DFT results

## monoclinic Al2SSe in #10
SCAN+rVV10 results
volume: 24 Å³ per atom

## rhombohedral Mg2S4TeZn3 in #160, +0.75% equibiaxial strain in (0001)
r²SCAN+rVV10+SOC results
volume: 23 Å³ per atom

## orthorhombic CaCdF6Hg in #44
TM results
volume: 14 Å³ per atom

## Ti6Sn2O in Fm-3m
DFT (r2SCAN) results
volume: 16 Å³ per atom

## tetragonal Rh3W2Zn in #123
DFT (PBEsol) results
volume: 14 Å³ per atom

## cubic GaNiRuZn in #216
HISS results
volume: 12 Å³ per atom

## K2AlTlTe4 in I-42m
DFT-LDA results
volume: 31 Å³ per atom

## trigonal HfSSe in #156, under 6 GPa
PET-OMat-S+D3(BJ) (machine-learned potential) results
volume: 20 Å³ per atom

## orthorhombic AsCaCdSbSr in #36, -2% axial strain in the [100] direction
MS0 results
volume: 29 Å³ per atom

## trigonal LiRbTe2Zn in #156
DFT (PBEsol) results
volume: 30 Å³ per atom

## triclinic InOPSe2Te in #1
r²SCAN+D3(BJ)-ATM results
volume: 27 Å³ per atom

## Sb4Se4ICl3 in Cm
HSE06+D3(BJ) results
volume: 28 Å³ per atom

## tetragonal AlC2Hf in #123
DFT (r2SCAN) results
volume: 11 Å³ per atom

## hexagonal Au5Sr in #191
SCAN results
volume: 21 Å³ per atom
measured: volume 21.10 Å³/atom (diffraction)

## Cd2Mg2SSe3 in P3m1
DFT (r2SCAN) results
volume: 27 Å³ per atom

## vacancy-ordered double perovskite Rb2SnCl6 in Fm-3m
DFT (PBEsol) results
volume: 29 Å³ per atom
measured: volume 28.94 Å³/atom (diffraction)